Computed values

A free-standing 2D crystal of MoTe$_{2}$ (molybdenum ditelluride) (bilayer, 180° twist, Te above a hollow site) was studied in rev-vdW-DF2, where its ionization potential equals 5.1 eV. Within r²SCAN+D3(BJ), a sheet of Sb2Se2Te (two layers, turned 180°, Se over Se) is found to have an E$_{vac}$ − E$_{CBM}$ of 4.6 eV. Within HSE06@PBE, a sheet of Ga2TeSe (two layers, turned 180°, Te over a hollow) (remark: doubtful) is found to have an ionization potential of 5.8 eV. Cu$_{2}$ScGaO$_{4}$ (P$\bar{3}$m1, no. 164) ((1+1) SL) was studied in HSE, where its calculated energy gap equals 2.6 eV. Within PBE+D3(BJ), HfZrS$_{2}$Te$_{2}$ (Pm, no. 6) is found to have an E$_{f}$ of -1.3 eV atom⁻¹. A free-standing 2D crystal of GaSe (gallium selenide) (parallel-stacked bilayer, Se on top of Se) was studied in rev-vdW-DF2, where its adhesion energy between the two layers equals 0.159 J m-2. Within MACE-MPA-0 (machine-learned potential), MoWP2SbAs (Pm, No. 6) (superlattice with 2/2 periodicity) is found to have an incompressibility of 135 GPa. As measured, Pt (Fm-3m) has a band gap of 0 eV (a metal, no gap). Pt (platinum) was studied in PW91, where its calculated energy gap equals 0.0 eV. Within GGA-PBE, CdMgZn2Se2S2 (Cmm2) (1 + 1 superlattice) is found to have a CBM effective mass of 0.14 m0. Within PBE+D3(BJ), Ga$_{4}$AsPSb$_{2}$ (P$\bar{4}$m2, no. 115) ((1+1) SL) (remark: doubtful: so small a gap may close between the k-points) is found to have a calculated energy gap of 0.0 eV. CsCaBr$_{3}$ (cesium calcium bromide) (P6$_{3}$/mmc, no. 194) was studied in BLYP (remark: doubtful: it includes the strain energy of another functional's geometry), where its E$_{f}$ equals -2.3 eV atom⁻¹. In experiments on Rb2SnCl6 (Fm-3m), a = 10.12 Å (K2PtCl6 type (J11)). vacancy-ordered double perovskite rubidium hexachlorostannate was studied in GGA-PBEsol, where its lattice parameter along the a axis equals 10.10 Å, its ρ equals 3.243 g/cm^3, its mean nearest-neighbour distance equals 2.696 Å and its average bond length from Rb to its 12 closest atoms equals 3.570 Å. A free-standing 2D crystal of TaSe$_{2}$ (tantalum diselenide) (bilayer, 180° twist, Se above a hollow site) was studied in PBE+D3(BJ), where its work function Φ equals 5.4 eV. MgCdZn2S3Te (Pmm2) (1 + 1 superlattice) was studied in HSE06@PBE (remark: doubtful: differences from other cells or methods may come from unequal k-meshes, smearings or other settings), where its calculated energy gap equals 1.3 eV. ordered Ga$_{0.5}$Al$_{0.5}$As (Cm, no. 8) was studied in GGA-PBEsol, where its average volume per atom equals 23 Å^3/atom. Within optB88-vdW, Pd$_{2}$CoNiSi$_{4}$ (P4mm, no. 99) ((1+1) SL) is found to have a D(E) averaged from about 0.4 eV below to about 0.4 eV above E$_{F}$ of 0.325 states/eV per atom. ordered Ga$_{0.5}$Al$_{0.5}$P (P$\bar{4}$m2, no. 115) was studied in revPBE, where its harmonic mean of the directional hole effective masses equals 0.278 m0. Within PET-MAD-S 1.6 (machine-learned potential), TaSF$_{2}$ (P4/mmm, no. 123) is found to have an average volume per atom of 19 Å^3/atom. Within GGA-PBE, ordered AlAs$_{0.5}$P$_{0.5}$ (P3m1, no. 156) ((4+4) SL) is found to have an average volume per atom of 22 Å^3/atom. Within r²SCAN, CuPt (P4/mmm, no. 123) ((1+1) SL) (remark: doubtful) is found to have a D(E) averaged from about 0.4 eV below to about 0.4 eV above E$_{F}$ of 0.765 states/eV per atom. Co$_{3}$Ge$_{2}$ (P$\bar{6}$m2, no. 187) was studied in PET-OMat-S (machine-learned potential), where its E$_{f}$ equals -0.1 eV atom⁻¹. A free-standing 2D crystal of WSSe (bilayer, 180° twist, S above a hollow site) was studied in PBE+D3(BJ), where its adhesion energy between the two layers equals 0.503 J m-2. When GaAs0.5P0.5 (alloy, F-43m) is measured, the band gap is 2.0 eV (300 K). ordered GaAs$_{0.5}$P$_{0.5}$ (P2/m, no. 10) ((1+1) SL) was studied in HSE06@PBE, where its calculated energy gap equals 0.9 eV. Within PBE+D3(BJ), a free-standing 2D crystal of WS$_{2}$ (tungsten disulfide) is found to have an E$_{f}$ of -0.8 eV atom⁻¹.